Computed values

As measured, FeCO3 (siderite, R-3c) has a density of 3.85 g/cm³. Within GGA-PBEsol, siderite (iron carbonate) (ferromagnetic (10-10) sheets with alternating magnetization) is found to have a density of 4.097 g/cm³ and a mean distance to the nearest neighbour of 1.455 Å.
Zr3Ta3Al2C4 (space group No. 156) was studied in GGA-PBEsol, where its density of states within about 0.4 eV of the Fermi level equals 0.325 states/eV per atom.
Ca3P2 (space group P-3m1) (-2% uniaxial strain along [11-20]) was studied in GGA-PBEsol, where its lowest optical phonon at the zone centre (negative if imaginary) equals 138.7 cm⁻¹, its mean electronic relative permittivity equals 7.596 and its long-wavelength refractive index (mean over directions) equals 2.756.
Within GGA-PBEsol, LuBiAl2O6 (space group No. 146) is found to have a hole mass (harmonic mean over directions) of 1.562 m_e.
CuNi (space group No. 187) was studied in r2SCAN meta-GGA (remark: doubtful), where its density of states within about 0.2 eV of the Fermi level equals 0.780 states/eV per atom.
Within GGA-PBE, Si5Ge3 (space group P-43m) (-2.4% biaxial strain in the (111) plane) (remark: doubtful: the gap is so narrow that the bands may be inverted) is found to have a hole mass (harmonic mean over directions) of 0.186 m_e.
La7Ni3 (space group P63mc) (-1% biaxial strain in the (10-10) plane) was studied in GGA-PBE, where its density of states within about 0.4 eV of the Fermi level equals 1.161 states/eV per atom, its energy relative to the unstrained cell equals 1.111 meV/atom and its mean in-plane stress, positive in tension equals -0.528 GPa.
Hf2NbCr2C5 (space group No. 160) (ferromagnetic (10-10) sheets with alternating magnetization) was studied in GGA-PBEsol (remark: doubtful: it includes the strain energy of another functional's geometry), where its energy relative to the ferromagnetic start equals 48.52 meV per Cr atom.
When unstrained S (orthorhombic (rhombic), Fddd) is measured, the highest zone-centre phonon is 473 cm⁻¹ (polycrystal, 300 K, Raman-active Ag internal mode, Raman scattering). Within rev-vdW-DF2, sulfur (space group No. 154) ((0001)-plane biaxial strain: +1.5%, cell clamped out of plane) (remark: without LO-TO splitting) is found to have a highest zone-center phonon of 478 cm⁻¹.
Within PET-OMAD-S (machine-learned potential), α′-Ag3In (space group Pm-3m) is found to have a lowest optical phonon at the zone centre (negative if imaginary) of 89.96 cm⁻¹.
GeBiTe2 (space group No. 10) (ordering with P2/m symmetry, 67% of pairs unlike) was studied in GGA-PBEsol, where its calculated band gap equals 0.00 eV.
WMoSeTe3 (space group P3m1) was studied in HSE06@PBE (remark: doubtful: the step to a band edge, which was taken from another method's bands, may not hold here), where its calculated band gap equals 1.05 eV.
Within rev-vdW-DF2, ordered PtSSe0.5Te0.5 (space group No. 12) is found to have a formation energy of -0.38 eV per atom.
Within revTPSS, SnGeTiSiO8 (space group No. 119) (P = 10 GPa) is found to have a calculated band gap of 1.96 eV.
In experiments on SiC (P63mc), a = 3.081, c = 15.117 Å (6H, 297 K, Debye-Scherrer) and the density is 3.22 g/cm³ (6H, ceramic, commercial pressure-densified, proprietary additives). 6H-silicon carbide (space group No. 186) was studied in GGA-PBE, where its lattice constant a equals 3.094 Å, its lattice constant c equals 15.18 Å, its density equals 3.175 g/cm³, its mean distance to the nearest neighbour equals 1.894 Å, its shortest distance from C to its first shell of neighbours equals 1.893 Å and its longest distance from C to its first shell of neighbours equals 1.903 Å.
bismuth antimonate (space group No. 65) (under biaxial strain of -1.6% in the (001) plane) was studied in GGA-PBEsol, where its lattice constant a equals 7.026 Å, its lattice constant b equals 7.223 Å, its lattice constant c equals 3.316 Å, its density equals 7.790 g/cm³, its mean distance to the nearest neighbour equals 2.045 Å and its shortest distance from Bi to its first shell of neighbours equals 2.286 Å.
MgZn3Se2Te2 (space group Pm) was studied in r2SCAN meta-GGA, where its electron effective mass equals 0.14 electron masses.
Experimentally, BN (hexagonal layered, P63/mmc) has a smallest direct gap of 6.36 eV (film, 300 K, photocurrent excitation spectroscopy). BN (space group Fm-3m) was studied in GW (G₀W₀@PBE), where its calculated smallest direct gap equals 6.830 eV.
Within r2SCAN meta-GGA, Cu2CdSnO4 (space group No. 149) is found to have a formation energy of -1.14 eV per atom.
Measurements on unstrained LiF (Fm-3m) find a static permittivity of 9 (298 K). Within DFT-LDA, lithium fluoride (+1.6% axial strain along [001] at fixed cross-section) is found to have a static dielectric constant of 8.3.
Na2ZnGe (space group Cmcm) (+1.2% shear strain between [010] and [100]) was studied in GGA-PBE, where its mean distance to the nearest neighbour equals 2.799 Å, its shortest distance from Zn to its first shell of neighbours equals 2.451 Å and its longest distance from Zn to its first shell of neighbours equals 2.759 Å.
ordered NaGa0.5Al0.5O2 (space group No. 164) was studied in DFT-LDA, where its calculated band gap equals 1.39 eV.
A two-dimensional structure of MoReS4 (in-plane εxx = εyy = +3%) was studied in r2SCAN+SOC, where its density of states within about 0.2 eV of the Fermi level equals 0.386 states/eV per atom.
BaInSb (space group No. 109) was studied in GGA-PBEsol, where its volume equals 34.9 Å³ per atom.